cubic BaZrO3 (space group Pm-3m)
functional: HSE06
calculated least direct gap: 4.98 eV
density: 6.23 g/cm³
energy above competing phases: -48 meV/atom
lab value: smallest direct gap 5.3 eV (cubic perovskite, Gamma-Gamma), density 6.26 g/cm³ (cubic, theoretical (X-ray) density)

lutetium cadmium sulfide Lu2CdS4 (space group Fd-3m, No. 227)
functional: HSE06
calculated least direct gap: 2.13 eV
calculated band gap with spin-orbit coupling: 2.07 eV
lab value: band gap 2.5 eV (powder, 300 K, optical)

Cu2HgSnSeS3 (space group Cm, No. 8)
functional: r2SCANh
calculated least direct gap: 0.54 eV
density: 5.85 g/cm³
energy above competing phases: 7 meV/atom

Ga4GeAs2S (space group I-42m, No. 121)
functional: HSE06
calculated least direct gap: 1.54 eV
calculated band gap with spin-orbit coupling: 1.48 eV

Nd3CuSnSe7 (space group P63)
functional: HSE06
remark: 4f levels left out
calculated least direct gap: 2.16 eV

Nd3SbO7 (space group Cmcm, No. 63)
functional: HSE06
remark: 4f levels left out
calculated least direct gap: 4.90 eV

calcium hafnium nitride CaHf4N6 (space group C2/m, No. 12)
functional: HSE06
calculated least direct gap: 2.15 eV
calculated band gap with spin-orbit coupling: 1.72 eV

monoclinic Sr2CaWO6
functional: HSE06
calculated least direct gap: 4.75 eV
density: 5.94 g/cm³
energy above competing phases: -36 meV/atom
lab value: band gap 3.51 eV (double perovskite, powder, optical gap quoted from earlier work)

lead oxide Pb2O3 (space group P21/c, No. 14)
functional: HSE06
calculated least direct gap: 2.27 eV
calculated band gap with spin-orbit coupling: 2.05 eV
density: 9.84 g/cm³
energy above competing phases: 28 meV/atom
lab value: density 10.05 g/cm³ (298 K)

Li3SrMnN3 (space group R-3)
functional: HSE06
calculated least direct gap: 2.67 eV
lab value: band gap 1.11 eV (powder, diffuse reflectance)

Cu2GeTe2S (space group Cc, No. 9)
functional: HSE06
calculated least direct gap: 0.15 eV

LiCaGaF6 (space group P-31c)
functional: HSE06
calculated least direct gap: 9.13 eV
density: 3.47 g/cm³
energy above competing phases: -18 meV/atom